At the DFT-PBEsol level, Ca2SrTi3O9 (No. 38) (-1.5% uniaxial strain along [100]) shows a hole mass (harmonic mean over directions) of 1.217 m_e, an energy relative to the unstrained cell of 2.202 meV/atom and a uniaxial stress, positive in tension of -3.905 GPa. According to DFT-PBE, SiGe (Pmma) (+2.4% biaxial strain in the (100) plane) has a volume of 22.9 Å³ per atom. At the GLLB-SC level, K2NiF4-type Sr2SnO4 (No. 139) shows an electron effective mass of 0.42 electron masses. At the PBEsol+U level, WVO4 (No. 10) shows a magnetic moment of 0.00 μB per atom. At the DFT-PBEsol level, Ti2MnCN2 (No. 156) shows a volume of 9.0 Å³ per atom. At the DFT-PBEsol level, scheelite-type HfGeO4 (-1.5% biaxial strain in the (001) plane) shows a mean in-plane stress, positive in tension of -7.795 GPa. According to DFT-PBE, Mg2Si (No. 225) has a calculated smallest direct gap of 1.830 eV. In experiments on it, the smallest direct gap is 2.17 eV. According to DFT (LDA), Y2FeAlO6 (No. 225) has a density of states within about 0.2 eV of the Fermi level of 0.381 states/eV per atom, a spin polarisation near the Fermi level of -99.95 % and a largest spin moment on one atom of 0.858 μB. According to PBE+D3(BJ), 3C-SiC (No. 216) has a volume of 10.3 Å³ per atom. In the lab, SiC (F-43m) shows a volume of 10.35 Å³/atom (diffraction). At the DFT-PBE level, Mn3Sn (P63/mmc) (spins ferromagnetic) shows a volume of 13.8 Å³ per atom. At the DFT (r2SCAN) level, AgNi (No. 123) (+1.2% uniaxial strain along [001]) shows a density of states within about 0.2 eV of the Fermi level of 1.004 states/eV per atom, a mean Fermi velocity of 3.565 10⁵ m/s, a spin polarisation near the Fermi level of -66.63 % and a largest spin moment on one atom of 0.422 μB. According to DFT-PBEsol, Ru2AsSe (No. 25) has a calculated band gap of 0.00 eV. According to DFT-PBE, ordered Sn0.25Ge0.75O2 (No. 156) (on the lattice of SnSi3O8) (remark: doubtful) has a hole mass (harmonic mean over directions) of 2.440 m_e. According to rSCAN, CrMoC2 (No. 166) (+2% biaxial strain in the (0001) plane, other dimensions held) has a magnetic moment of 0.51 μB per atom. At the DFT (LDA) level, CsCu2Br3 (Cmcm) shows a calculated smallest direct gap of 1.766 eV. Experiment gives it an optical gap of 3.89 eV (powder, photoluminescence excitation peak at room temperature). At the r²SCAN+D3(BJ) level, SiF4 (No. 139) (at 2 GPa) (remark: doubtful) shows a lattice constant c of 7.715 Å.